SevenNet-l3i5 (machine-learned potential) predicts that Hg3Zn2S3Se2 in R3m has a shear modulus (Hill average) of 16.04 GPa, a Young's modulus (Hill average) of 43.63 GPa, an elastic constant C11 of 75.47 GPa, an elastic constant C12 of 40.45 GPa, an elastic constant C13 of 36.62 GPa and an elastic constant C33 of 88.96 GPa.

r2SCAN meta-GGA predicts that tetragonal AgRuNb2 in P4/mmm, tetragonal has a density of states within about 0.2 eV of the Fermi level of 0.917 states/eV per atom and a mean Fermi velocity of 3.962 10⁵ m/s.

DFT (PBE) gives orthorhombic CaBe3O4 in Amm2, orthorhombic a density of 2.778 g/cm³, a mean distance to the nearest neighbour of 1.679 Å, a lattice constant a of 2.877 Å, a lattice constant b of 6.967 Å, a lattice constant c of 7.817 Å and a mean distance from the Ca site to its 4 nearest neighbours of 2.131 Å.

SevenNet-l3i5 (machine-learned potential) predicts that Ti3In in P63/mmc (on the lattice of Ti3Al) has a lowest optical phonon at the zone centre (negative if imaginary) of 81.29 cm⁻¹.

DFT (PBEsol) predicts that tetragonal ordered Sn0.0625Ge0.0625Si0.875 in P-42m, tetragonal (remark: doubtful: the gap is so narrow that the bands may be inverted) has an electron effective mass of 0.26 electron masses.

rVV10 gives rhombohedral CaSrSTe in R3m, rhombohedral a formation energy of -1.98 eV per atom.

PBE+D3(BJ) predicts that orthorhombic ReTi3S8 in Pmm2, orthorhombic (constrained to the Mo3ReS8 lattice) has a mean distance to the nearest neighbour of 2.378 Å and a mean distance from the Ti site to its 6 nearest neighbours of 2.389 Å.

DFT (PBEsol) predicts that Hf2SSe3 in C2 has an electron effective mass of 1.10 electron masses.

PET-MAD-S 1.6 (machine-learned potential) gives hexagonal Zn2Th in P6/mmm, hexagonal (strained +1.2% in shear between [1-100] and [11-20]) (remark: without LO-TO splitting) a highest zone-center phonon of 174 cm⁻¹.

DFT (PBEsol) predicts that a 2D sheet of SnCrTe3 has a calculated band gap of 0.15 eV.

AM05 gives orthorhombic Fe2BaS3 in Cmcm, orthorhombic (strained +3% in shear between [100] and [001]) a calculated band gap of 0.00 eV. Experiment gives unstrained Fe2BaS3 (Cmcm) a band gap of 0.16 eV (Arrhenius fit of resistivity).

rev-vdW-DF2 predicts that FeNbSe4 in P2/m has a density of states within about 0.2 eV of the Fermi level of 0.529 states/eV per atom, a spin polarisation near the Fermi level of -47.27 % and a largest spin moment on one atom of 0.843 μB.